Simulation summary

| Crystal | Symmetry | Case | Theory | Remark | Result | experimental value |
|---|---|---|---|---|---|---|
| Hf2TiTe6 | P-3m1 | -2% biaxial strain in the (0001) plane | r2SCAN+D3(BJ) | - | lattice constant a 3.831 Å; lattice constant c 20.29 Å; density 7.540 g/cm³; mean distance to the nearest neighbour 2.827 Å; shortest distance from Te to its first shell of neighbours 2.773 Å; longest distance from Te to its first shell of neighbours 2.856 Å | - |
| orthorhombic SrAgPO₄ | No. 63 | - | PBEsol | - | bulk modulus 93 GPa | - |
| SiSO | I212121 | - | r2SCAN | doubtful: the cell and its end members may not have kept one structure | energy of mixing from SiS2 and SiO2 in the I-42d structure 97.96 meV/atom | - |
| MoTeSe | Cm | - | HISS+SOC | - | computed band gap 1.32 eV | - |
| YBiS3 | P21/m | - | PBEsol | - | energy of formation -1.24 eV per atom | - |
| BaCu3O4 | Cmmm | +3% uniaxial strain along [001] | r2SCAN | without LO-TO splitting | top optical phonon 600 cm⁻¹ | - |
| tetragonal SrCd₂Sn₂ | No. 139 | - | r2SCAN | - | volume 28.5 Å³ per atom | - |
| cubic TiIrZnAl | No. 216 | uniaxial strain ∥ [111]: -2% | Hartree-Fock | - | computed smallest direct gap 6.236 eV | - |
| trigonal Rh₃As₂ | No. 164 | - | r2SCAN | without LO-TO splitting | top optical phonon 245 cm⁻¹ | - |
| trigonal PdZn₂ | No. 164 | - | LDA | - | lowest optical phonon at the zone centre (negative if imaginary) 92.87 cm⁻¹ | - |
| tetragonal Zr₂AgAl | No. 123 | - | LDA | - | energy of formation -0.34 eV per atom | - |
| monoclinic Sr₄ZnCuO₆ | No. 12 | - | TASK | doubtful | hole mass (harmonic mean over directions) 2.048 m_e | - |
| L21 HfPd₂Sn | - | - | SevenNet-l3i5 (machine-learned potential) | without LO-TO splitting | top optical phonon 148 cm⁻¹ | - |
| orthorhombic Cd₄S₂SeTe | No. 38 | - | PBEsol | - | elastic Debye temperature 188.5 K | - |
| tetragonal Hf₂Ge | No. 140 | uniaxial strain ∥ [110]: -0.5% | HSE06 | - | computed band gap 0.00 eV | unstrained Hf2Ge (I4/mcm): band gap 0 eV (metallic, no gap) |
| tetragonal AgHg₂GaTe₄ | No. 121 | (001) in-plane biaxial strain of -2.4% | PBEsol | - | lowest optical phonon at the zone centre (negative if imaginary) 23.39 cm⁻¹ | - |